DFT results

Crystal	Symmetry	System	experiment	Theory	Remark	Result
L11 PtCu	-	-	-	PBEsol	doubtful: it includes the strain energy of another functional's geometry	ΔE relative to Cmmm -79.16 meV/atom
SnSiSe4	#3	-	-	TPSS	-	average electron effective mass 1.28 m_e
W7Nb	#12	-	-	PBE	-	density of electronic states g(E) within roughly 0.2 eV on either side of the Fermi level 0.411 states/eV per atom
Ti2TaMoSi4	#25	-	-	SevenNet-l3i5 (machine-learned potential)	-	cell volume per atom 15.2 Å³/atom
α-Al2O3	R-3c	-	C44 = 146 GPa (α (sapphire), single crystal)	rigid-ion Morse (force field)	-	c44 113.8 GPa
2H-WTe2	P63/mmc	+0.8% biaxial strain in the (0001) plane	WTe2 (Pmn21): band gap = 0.07 eV (nanostructure, 1 layer, micro-focus laser ARPES at 30-40 K)	rev-vdW-DF2	-	calculated band gap Eg 0.79 eV
InBNSb	#160	-	-	revPBE+D3	-	calculated band gap Eg 0.00 eV
Se	#152	(0001)-plane biaxial strain: -0.8%	unstrained Se (P3121): volume = 26.10 Å³/atom (diffraction)	SevenNet-l3i5+D3(BJ) (machine-learned potential)	-	cell volume per atom 25.1 Å³/atom
In2GaAlAs4	#82	-	-	PBE+D3(BJ)	doubtful: it includes the strain energy of another functional's geometry	E_form -0.26 eV/atom
Sc3AlO6	#8	-	-	MACE-MPA-0 (machine-learned potential)	-	cell volume per atom 12.4 Å³/atom
InBPSb	#160	under 3 GPa	-	optB88-vdW	-	direction-averaged hole mass mh (harmonic mean) 0.150 m_e; Voigt–Reuss–Hill shear modulus 44.30 GPa; Hill-averaged Young's modulus 112.4 GPa; c11 144.1 GPa; c12 45.52 GPa
Ta2TiMoS8	#25	-	-	r2SCAN+D3(BJ)	-	cell volume per atom 19.0 Å³/atom
ZnSiBi2	#156	-	-	PET-MAD-S 1.6 (machine-learned potential)	without LO-TO splitting	top zone-centre optical mode 332 cm⁻¹
In2GeSiO7	#8	-	-	GW (G₀W₀@PBE)	-	calculated band gap Eg 4.39 eV
NaLiS2	#156	-	-	HSE06	-	calculated minimum vertical band gap 2.306 eV
L12 ScAl3	-	(001)-plane biaxial strain: -1.5%	-	PET-OMat-S (machine-learned potential)	-	strain energy 4.845 meV/atom; mean in-plane stress (negative in compression) -3.106 GPa
GaAl3O6	#148	(0001)-plane biaxial strain: +1%	-	PBEsol	-	static dielectric constant 10.4
rock salt CoH	-	-	ordered moment = 1.3 μB (powder, for Co)	r²SCAN	-	density of electronic states g(E) within roughly 0.2 eV on either side of the Fermi level 0.436 states/eV per atom; Fermi-surface average of vF 4.073 10⁵ m/s; spin polarisation near the Fermi level -58.81 %; largest on-site spin moment 1.478 Bohr magnetons
BN	-	two-dimensional structure	-	HSE06	-	IP 6.56 eV
Cd3B2Ge3C2	#187	under 6 GPa	-	LDA	-	density of electronic states g(E) within roughly 0.2 eV on either side of the Fermi level 0.316 states/eV per atom
BiRh2CrO6	R3	-	-	PBE+U	-	largest on-site spin moment 2.970 Bohr magnetons
CoNi7Al8	#47	(001)-plane biaxial strain: +0.5%	-	PBEsol	-	net magnetic moment μ 0.03 μ_B/atom
CuGaBr4	-	sheet, +2% biaxial strain in its plane	-	PBEsol	-	IP 5.16 eV
cubic AlP	-	(110) plane strained biaxially by -3%, remaining dimensions unchanged	unstrained AlP (zincblende, F-43m): smallest direct gap = 3.62 eV (300 K, excitonic gap, photoluminescence)	GW (G₀W₀@PBE)	-	calculated minimum vertical band gap 4.282 eV